First-principles data

BeInAlS$_{4}$ [I-4]
functional: HSE06
volume: 20.7 Å³/atom

Y3Ge4 [Cmcm], no spin
functional: PBE
volume: 22.4 Å³/atom

CsCaCl$_{3}$ (cesium calcium chloride) [R-3m]
functional: r2SCAN+rVV10
volume: 31.7 Å³/atom

LiNiF3 [Pnma]
functional: r2SCAN
volume: 9.9 Å³/atom

Tl$_{3}$NpF$_{8}$ [I4/mmm]
functional: r2SCAN
volume: 18.9 Å³/atom

V5Ir3 [P-4m2]
functional: r2SCAN
volume: 13.6 Å³/atom

Y$_{4}$Te$_{3}$Se$_{3}$ [R3m]
functional: r2SCAN+D4
volume: 31.4 Å³/atom

Cs3ScSiS5 [C2/m]
functional: HSE06
volume: 35.6 Å³/atom

PbBeSiO$_{4}$ [P1]
functional: PBE
volume: 13.2 Å³/atom

PbMn$_{2}$O$_{4}$ [Ama2]
functional: r2SCAN+U+rVV10
volume: 12.3 Å³/atom

Co2FeAl [I4/mmm]
functional: r2SCAN
volume: 11.3 Å³/atom

Ti$_{2}$CO$_{2}$ [R-3m]
functional: r2SCAN+rVV10
volume: 11.0 Å³/atom

BaBi$_{2}$O$_{4}$Cl [P4/mmm]
functional: r2SCAN+rVV10
volume: 18.7 Å³/atom

(H3O)CoBr3 [P63]
functional: r2SCAN
volume: 18.3 Å³/atom

Cs$_{4}$BaU$_{3}$O$_{12}$ [Im-3]
functional: r2SCAN
volume: 18.5 Å³/atom

ZrMoP [P-62m]
functional: r2SCAN
volume: 16.0 Å³/atom

KNiAs [P4/nmm]
functional: r2SCAN+rVV10
volume: 21.3 Å³/atom

beta-manganese dioxide
functional: r2SCAN+U+rVV10
volume: 9.2 Å³/atom
experimental value: volume = 9.30 Å³/atom (diffraction)

CsF$_{3}$ (cesium trifluoride) [P4/mmm]
functional: r2SCAN+rVV10
volume: 24.0 Å³/atom

MnF$_{3}$ (manganese trifluoride) [C2/c]
functional: r2SCAN+U
volume: 12.6 Å³/atom
experimental value: volume = 12.55 Å³/atom (diffraction)

Na$_{3}$BO$_{3}$ (trisodium borate) [P6$_{3}$/m]
functional: r2SCAN
volume: 12.0 Å³/atom
experimental value: Na3BO3 (P21/c): volume = 12.18 Å³/atom (diffraction)

Co$_{2}$BeB$_{3}$ [P6/mmm]
functional: r2SCAN
volume: 7.6 Å³/atom

Hf5Nb3Te4 [P4mm]
functional: r2SCAN+rVV10
volume: 23.4 Å³/atom

LaNiAs [P-6m2]
functional: PBE
volume: 20.8 Å³/atom

TaNbSi [P4/mbm]
functional: PBE
volume: 16.3 Å³/atom

LiCrHfO$_{4}$ [Imma]
functional: r2SCAN
volume: 11.3 Å³/atom

Ra$_{2}$BiNbO$_{6}$ [Cm]
functional: HSE06
volume: 16.7 Å³/atom

NbI3Br [P21/c]
functional: r2SCAN+rVV10
volume: 34.5 Å³/atom

cubic sodium thiophosphate
functional: r2SCAN
volume: 21.2 Å³/atom
experimental value: Na3PS4 (P-421c): volume = 21.44 Å³/atom (300 K, diffraction)

Sm$_{3}$ZrSb$_{5}$ [P6$_{3}$/mcm]
functional: r2SCAN
volume: 27.1 Å³/atom

Cr$_{2}$PtZn [P4/mmm]
functional: PBE
volume: 14.1 Å³/atom

KBaBiHfO6 [F-43m]
functional: r2SCAN
volume: 14.5 Å³/atom